Computed values

1. Hf2ZnAl3 (R-3m): HISS lowest optical phonon at the zone centre (negative if imaginary) 124.7 cm⁻¹
2. TaW2 (Cmmm): vdW-DF-cx density of states within about 0.2 eV of the Fermi level 0.428 states/eV per atom
3. LaIr5Al2 (I4/mmm): PBEsol density of states within about 0.2 eV of the Fermi level 0.520 states/eV per atom, shear modulus (Hill average) 111.3 GPa, Young's modulus (Hill average) 285.2 GPa, elastic constant C11 351.3 GPa, elastic constant C12 143.8 GPa, elastic constant C13 156.6 GPa
4. Ga3Al2AsN2P2 (Cm): PET-OMAD-S (machine-learned potential) lowest optical phonon at the zone centre (negative if imaginary) 75.81 cm⁻¹
5. GaAg2O4 (I41/a): MACE-MPA-0 (machine-learned potential) highest zone-centre vibration of the computed cell 537.5 cm⁻¹
6. ZnMgGe2As4 (I-4): PET-OMat-S (machine-learned potential) (remark: without LO-TO splitting) top optical phonon 296 cm⁻¹
7. C2H3CuClN (P21/m): optB86b-vdW theoretical band gap 2.70 eV
8. Sc3Pt2Al (Immm): MACE-MPA-0 (machine-learned potential) lowest optical phonon at the zone centre (negative if imaginary) 53.46 cm⁻¹
9. AuCu5Al2 (I4/mmm): MACE-MPA-0 (machine-learned potential) shear modulus (Hill average) 46.40 GPa, Young's modulus (Hill average) 124.9 GPa, elastic constant C11 217.8 GPa, elastic constant C12 67.13 GPa, elastic constant C13 119.3 GPa, elastic constant C33 174.1 GPa
10. HfO2 (P42/nmc): PBEsol static permittivity 81.8 [experimental value: HfO2 (phase not stated): static permittivity = 25 (gate dielectric)]
11. PbGe2 (I41/amd): LDA (remark: doubtful: it includes the strain energy of another functional's geometry) energy of formation 0.23 eV per atom
12. AlMo (Pmma): v2-sregTM density of states within about 0.2 eV of the Fermi level 0.558 states/eV per atom, mean Fermi velocity 5.219 10⁵ m/s
13. Au2In2Sb (P-3m1), -4.5% uniaxial strain along [11-20]: HSE06 lowest optical phonon at the zone centre (negative if imaginary) 49.66 cm⁻¹
14. Rb2SrIn (P4/mmm): rev-vdW-DF2 energy of formation 0.13 eV per atom
15. PbSnSi2O8 (P2/m): PBEsol energy of formation -1.88 eV per atom
16. NiCo3Fe2 (P4mm): PBEsol+DMFT largest lasting moment of a d shell in the paramagnet 1.997 μB, largest instantaneous moment of a d shell 2.491 μB
17. Ag2AuIn (P4/mmm): LAK volume 20.4 Å³ per atom
18. CdSe (Fm-3m): PBEsol+SOC volume 22.3 Å³ per atom [experimental value: CdSe (P63mc): volume = 28.05 Å³/atom (diffraction)]
19. SOCl2 (P21/m): rVV10 (remark: without LO-TO splitting) top optical phonon 1173 cm⁻¹
20. AuPd3 (I4/mmm), -0.75% biaxial strain in the (100) plane: PBEsol lowest optical phonon at the zone centre (negative if imaginary) 130.8 cm⁻¹
21. PbVZr (I4/mmm): r2SCAN lowest optical phonon at the zone centre (negative if imaginary) 57.41 cm⁻¹
22. GaAl2In3P6 (C2/m): BLYP volume 20.4 Å³ per atom
23. Nb2TiSiC4 (P3m1): PBEsol volume 12.7 Å³ per atom
24. PbGe2SeTe2 (P3m1): rVV10 energy of formation -0.25 eV per atom